SnSi3 (Pmmn), -4.5% uniaxial strain along [010]
functional: r2SCAN
cell volume per atom: 22.8 Å³/atom

MgTaPt6 (Cmmm)
functional: PET-MAD-S 1.6 (machine-learned potential)
cell volume per atom: 15.5 Å³/atom

ordered Mg0.5Cd0.5O (I-42d, tetragonal)
functional: TPSS
remark: doubtful: it includes the strain energy of another functional's geometry
E_f: -1.83 eV/atom

ordered Ba3In0.5Ga0.5O5 (I-42m, tetragonal)
functional: r2SCAN
remark: without LO-TO splitting
highest-frequency Γ mode without LO–TO splitting: 627 cm^-1

chalcopyrite magnesium silicon phosphide
functional: WC
cell volume per atom: 21.0 Å³/atom
experiment: volume 20.65 Å³/atom (diffraction)

NiYSi (P4/nmm, tetragonal)
functional: OFR2
DOS near EF (about ±0.2 eV): 0.873 states/eV per atom

In2NaCl3 (Immm, orthorhombic)
functional: EV93
electron effective mass: 0.49 m₀

Mo2WVSi8 (Pmmm, orthorhombic)
functional: r2SCAN
electron-phonon coupling parameter: 0.237
average distance an electron travels between collisions at 300 K: 8.812 nm

PbC2Si5 (Cm, monoclinic)
functional: HSE06
cell volume per atom: 15.9 Å³/atom

PbSi2Ge3 (P3m1)
functional: PBEsol
remark: without LO-TO splitting
highest-frequency Γ mode without LO–TO splitting: 369 cm^-1

VTaSiC3 (P3m1, trigonal)
functional: PET-OMat-S (machine-learned potential)
E_f: 0.05 eV/atom

δ-gallium(III) oxide, under an applied pressure of 1.5 GPa
functional: PBEsol
calculated minimum vertical band gap: 2.639 eV
experiment: Ga2O3 (β, C2/m) at ambient pressure: smallest direct gap 4.9 eV (ARPES)

Cs4AuBr3 (Cmmm)
functional: PBEsol
electron effective mass: 0.61 m₀

ZnRh2Ta (Fm-3m, cubic)
functional: rMS-RPBEl
cell volume per atom: 14.6 Å³/atom

ordered In0.25Ga0.75Te0.75S0.25 (P3m1, trigonal), under an applied pressure of 0.5 GPa
functional: rVV10
calculated band gap Eg: 0.19 eV

GaPt2Zr2Sb (I-42d, tetragonal), under an applied pressure of 1 GPa
functional: HSE06
lowest zone-center optical phonon frequency (negative if imaginary): 103.8 cm^-1

NiCoLaAs2 (I-4m2, tetragonal), -1% uniaxial strain parallel to [001]
functional: optB86b-vdW
total magnetic moment per atom: 0.11 μB/atom

ordered In0.25Ga0.75N (R3m, rhombohedral), applied [1-100]–[11-20] shear of +1.5%
functional: r2SCAN
remark: without LO-TO splitting
highest-frequency Γ mode without LO–TO splitting: 729 cm^-1

VWNb2C4 (Cm, monoclinic)
functional: r2SCAN
E_f: -0.21 eV/atom

CrTiSi4C6 (Pmm2, orthorhombic)
functional: HSE06
maximum local spin moment: 2.006 Bohr magnetons

Zn3Si (P6_3/mmc, hexagonal)
functional: r2SCAN-L
remark: doubtful: it relaxed to a cell whose proportions differ from the given one's by over 8%
DOS near EF (about ±0.2 eV): 0.359 states/eV per atom

PdMo2Hf3 (P4/mmm, tetragonal), at the lattice parameters of Nb3Mo2Pd
functional: PBEsol
ρ0λ along c: 12.79 10⁻¹⁶ Ω m²

Sn2P2Te5 (P-3m1), on the lattice of Ge2P2Te5
functional: rVV10
remark: without LO-TO splitting
highest-frequency Γ mode without LO–TO splitting: 237 cm^-1

AuVTi2 (Ama2, orthorhombic)
functional: PBEsol+DMFT
calculated band gap Eg: 0.00 eV

CrMnTaS6 (Cm, monoclinic)
functional: HSE12
maximum local spin moment: 3.540 Bohr magnetons

RhAg2CsF6 (R-3, rhombohedral), -0.8% uniaxial strain parallel to [11-20]
functional: r2SCAN
cell volume per atom: 17.6 Å³/atom

ordered LiSn0.5Ge0.5Se1.5S0.5 (Cm, monoclinic), +1.6% equibiaxial strain in (100)
functional: r2SCAN
maximum first-shell bond length around germanium: 2.378 Å
ε⊥ (normal to the (100) plane): -1.498 %

GaHf2C (R3m, rhombohedral)
functional: PBEsol
electrical resistivity at 300 K: 18.2 micro-ohm cm

SnCuLaS3 (P2_1/m, monoclinic), -2% equibiaxial strain in (001)
functional: PBEsol
cell volume per atom: 22.3 Å³/atom

Al2PBi (I-42d)
functional: LDA
calculated minimum vertical band gap: 0.878 eV

ordered AlP0.8Sb0.2 (I-4m2, tetragonal)
functional: PBEsol
remark: doubtful
mean high-frequency relative permittivity: 9.154
average lattice thermal conductivity at 300 K: 26.08 W/m-K
in-plane (⊥ c) lattice thermal conductivity at 300 K: 32.91 W/m-K
mean phonon thermal conductivity κph at 300 K, excluding phonon-isotope scattering: 26.27 W/m-K
mean long-wavelength refractive index: 3.026

In4P3N (Cm, monoclinic)
functional: PBEsol
cell volume per atom: 22.6 Å³/atom